Calculated properties

rocksalt RbCl(001) surface, 13.1 Å thick film | vdW-DF-cx | CBM depth below vacuum 0.53 eV; vs experiment: RbCl (Fm-3m): electron affinity = 0.5 eV (film, photoelectric yield with synchrotron radiation)
m-HfO2(010) surface, 5.2 Å thick film | HSE06@PBE | ionization energy 5.09 eV
Hf3TaSe7Te in P3m1, Sb substituting for Ta, 1 in 4 | r2SCAN | density of states within about 0.4 eV of the Fermi energy 0.180 states/eV per atom
MoWTe2Se2, 2D slab | WC | density of states within about 0.4 eV of the Fermi energy 0.256 states/eV per atom
Al3Ga2PAs4 in I-4m2, no. 119 | PET-MAD-S 1.6 (machine-learned potential) | mean atomic volume 22.4 Å3/atom
ScHfCu2 in P4/mmm, (110) surface, 11.3 Å film | PBE | density of states within about 0.2 eV of the Fermi energy 1.104 states/eV per atom
PdSi in P213, no. 198 | MACE-MPA-0 (machine-learned potential) | mean atomic volume 14.2 Å3/atom; vs experiment: PdSi (Pnma): volume = 14.51 Å³/atom (diffraction)
CdI2-type HfSe2, 2D slab, 1L | LDA | formation energy per atom -1.27 eV/atom
rock-salt AlAs in Fm-3m, (001) surface, 15.9 Å film | WC | density of states within about 0.2 eV of the Fermi energy 0.458 states/eV per atom
ScYN2, thin film exposing the (110) face, thickness ≈ 10 Å, indexed as {100} in the underlying cubic cell, Ga substituted for the outermost Y | HSE06 | calculated band gap E_g 0.93 eV
BN in P-6m2, no. 187, 2D slab, 4-layer | HSE06@PBE | calculated band gap E_g 5.68 eV; vs experiment: BN (P-6m2): optical gap = 5.83 eV (film, 1 layer, UV-vis absorption)
AlLuO3 in R-3c, no. 167 | PBE | mean electronic dielectric constant ε_∞ 4.072 | n_∞ (orientational average) 2.018 | birefringence n_∥ − n_⊥ relative to the optic axis -0.042; vs experiment: AlLuO3 (Pnma): refractive index = 1.94 (298 K, Ce-activated)
Hf3C2N in I4/mmm, no. 139 | PBEsol | minimum optical phonon frequency ω_min at the Γ point (imaginary modes negative) 136.7 cm^-1
Bi3SbTe6 in Cm, neutral Te interstitial, 30-atom cell, from the pure elements | optB88-vdW (remark: doubtful: it includes the strain energy of another functional's geometry) | E_form 2.27 eV
Al5P2As3 in Cm, (010) surface, 5.9 Å film | HSE03 | ionization energy 5.79 eV
ordered Sn0.5Ge0.5Se2 in C2/m, no. 12, 2D slab, 1L | PBEsol+D3(BJ) | CBM depth below vacuum 5.38 eV
InPd2La in P63/mmc, no. 194, Sn(In) defect, 1 of 8 replaced | PBEsol | density of states within about 0.4 eV of the Fermi energy 0.540 states/eV per atom
SnPb2S2Te(11-20) surface in P3m1, no. 156, 4.3 Å thick film | HSE03 | calculated band gap E_g 1.76 eV
calcite-type GaBO3, Sn(B) defect, 1 of 8 replaced | r2SCAN (remark: doubtful: it includes the strain energy of another functional's geometry) | ΔE_sub 7.33 eV
SnGeSi2O8 in Imm2 | PBEsol | formation energy per atom -2.16 eV/atom
Al3Co2(100) surface in C2/m, no. 12, 3.7 Å thick film | PBE | workfunction 3.94 eV
TiNbRu2 in Fm-3m, (110) surface, 8.7 Å film | PBEsol | workfunction 4.55 eV
Si2GeSn in Cm | PET-OMAD-S (machine-learned potential) | formation energy per atom 0.08 eV/atom
gray antimony (Sb), (0001) slab, 11.1 Å thick film | PBE | surface energy γ 0.16 J/m²
Ti in P6/mmm, no. 191 | PBE | density of states within about 0.2 eV of the Fermi energy 0.968 states/eV per atom
CdNiTiTe4, neutral Cd-on-Te antisite (next to 3 Ni and 3 Ti) in a sheet, 28-atom cell, from the pure elements | PET-OMat-S (machine-learned potential) | E_form 1.12 eV
α-quartz SiO2(0001) surface in P3221, no. 154, 7.3 Å thick film | TPSS | ionization energy 8.55 eV; vs experiment: SiO2 (amorphous): ionisation energy = 9.4 eV
Nb2SiC in P4/mmm, (110) surface, 9.7 Å film | PBE | workfunction 4.62 eV
ordered TiSi0.75Ge0.25 in P2/m, no. 10, neutral v(Ti) defect (site 2 of 5), 32-atom host supercell, chemical potentials taken from the elemental phases | SCAN (remark: doubtful: it includes the strain energy of another functional's geometry) | E_form 1.71 eV
simple cubic Ge(111) surface, 9.2 Å thick film | PBEsol | workfunction 4.48 eV; vs experiment: Ge (Fd-3m): work function = 4.8 eV (single crystal, (111) face, 300 K, cleaved surface, photoelectric)
ordered Mg0.5Zn0.5Cl2 in C2/m, no. 12, 2D slab, 1L | PBEsol+D3 | ionization energy 8.06 eV
ordered Zr0.5Ti0.5Se2 in P2/m, no. 10, 2D slab, 1L | LDA (remark: doubtful) | density of states within about 0.2 eV of the Fermi energy 0.178 states/eV per atom